Simulation summary

indium monotelluride (P6₃/mmc) was studied in HSE06+D3, where its mean atomic volume equals 33.9 Å^3/atom. Measurements on InTe (Fm-3m) find a volume of 29.22 Å³/atom (diffraction).
Within HSE06, Al2Si2O7 (C2/c) is found to have a mean atomic volume of 10.6 Å^3/atom.
CrO₂₄P₆Sb₃ (R3) was studied in r²SCAN+U, where its mean atomic volume equals 13.0 Å^3/atom.
Cu₂Te₃Zr (C2/m) was studied in r²SCAN+rVV10, where its mean atomic volume equals 24.8 Å^3/atom.
Within HSE06, O₃₂Pb₈Te₅U₃ (P-1) is found to have a mean atomic volume of 14.7 Å^3/atom.
Ruddlesden-Popper FeO₄Sr₂ was studied in r²SCAN, where its mean atomic volume equals 13.0 Å^3/atom.
Within r²SCAN, perovskite lanthanum scandate is found to have a mean atomic volume of 13.3 Å^3/atom. Experimentally, it has a volume of 13.31 Å³/atom (diffraction).
Ba₂CrNbO₆ (P6₃/mmc) was studied in r²SCAN, where its mean atomic volume equals 13.4 Å^3/atom.
Within r²SCAN+rVV10, ZrSiTe (P4/nmm) is found to have a mean atomic volume of 22.3 Å^3/atom. Experimentally, it has a volume of 21.58 Å³/atom (diffraction).
Mg₃Rh₄Ta (Pmmm) was studied in r²SCAN, where its mean atomic volume equals 15.1 Å^3/atom.
Ba6SnNb4O18 (R-3m) was studied in r²SCAN, where its mean atomic volume equals 14.3 Å^3/atom.
wurtzite-kesterite Ag₂S₄SiZn was studied in r²SCAN+rVV10, where its mean atomic volume equals 20.5 Å^3/atom.
Within GGA-PBEsol, Be₂Ni₃Si (P-3m1) is found to have a mean atomic volume of 9.4 Å^3/atom.
Li₈Mg (I4/mmm) was studied in r²SCAN, where its mean atomic volume equals 20.8 Å^3/atom.
Within r²SCAN, Sc2FeSi2 (C2/m) is found to have a mean atomic volume of 16.4 Å^3/atom.
Within r²SCAN+rVV10, ordered CdTe₀.₇₅S₀.₂₅ (Pmn2₁) is found to have a mean atomic volume of 32.0 Å^3/atom.